Computed values

Task: estimate the BEEF-vdW result for TaPt (P4/mmm).
Answer: volume 17 Å³/atom

Task: estimate the rVV10 result for CuAu-ordered copper aluminum diselenide.
Answer: lowest optical phonon at the zone centre (negative if imaginary) 17.05 cm⁻¹

Q: What does HSE06 hybrid DFT give for hexagonal barium disilicide (P6/mmm)?
A: The lowest optical phonon at the zone centre (negative if imaginary) is -119.2 cm⁻¹.

Task: estimate the PET-MAD-S 1.6 (machine-learned potential) result for tetragonal CuAuZnPbSe₄ (I4̄) (remark: without LO-TO splitting).
Answer: highest zone-center phonon frequency 202 cm-1

Task: estimate the optB88-vdW result for tetragonal CaIrRuGe₂ (I4̄m2) (remark: without LO-TO splitting).
Answer: highest zone-center phonon frequency 269 cm-1

Task: estimate the HSE06 hybrid DFT result for trigonal Cd₃MgS₂Se₂ (P3m1).
Answer: calculated smallest direct gap 2.061 eV

Task: estimate the PET-OMAD-S (machine-learned potential) result for orthorhombic MgCd₂Se₃ (Cmc2₁) (-2% biaxial strain in the (001) plane).
Answer: lowest optical phonon at the zone centre (negative if imaginary) 31.35 cm⁻¹

Task: estimate the HSE06 hybrid DFT result for orthorhombic ordered Zn₀.₅Cd₀.₅Br₂ (P222₁).
Answer: calculated band gap 4.2 eV

Task: estimate the optB86b-vdW result for trigonal TaNbC (P31m).
Answer: density of states within about 0.2 eV of the Fermi level 0.392 states/eV per atom

Q: What does r2SCAN meta-GGA give for orthorhombic Li₃VS₂Se₂ (Cmm2)?
A: The mean electron effective mass is 2.19 m_e.

Task: estimate the r2SCAN meta-GGA result for cubic MgTiIrAl (F4̄3m).
Answer: lattice constant a 6.214 Å, density 8.066 g/cm³, mean distance to the nearest neighbour 2.691 Å, shortest distance from Al to its first shell of neighbours 2.691 Å and longest distance from Al to its first shell of neighbours 2.691 Å

Task: estimate the BEEF-vdW result for orthorhombic dicopper tin trisulfide (Imm2) (at 12 GPa).
Answer: volume 18 Å³/atom
When Cu2SnS3 (Cc) at ambient pressure is measured, the volume is 20.11 Å³/atom (diffraction).

Q: What does DFT (PBEsol) give for rhombohedral BaMg₂As₂O₈ (R3̄)?
A: The elastic Debye temperature is 433.3 K.

Q: What does r2SCAN meta-GGA give for Li7O2Cl3 (I4/mmm) (at 3 GPa)?
A: The static dielectric constant is 14.

Task: estimate the r²SCAN+rVV10 result for monoclinic CaMnCl₆ (C2).
Answer: volume 26 Å³/atom

Task: estimate the HSE06 hybrid DFT result for tetragonal Rh₂ZnAl (P4/mmm).
Answer: volume 13 Å³/atom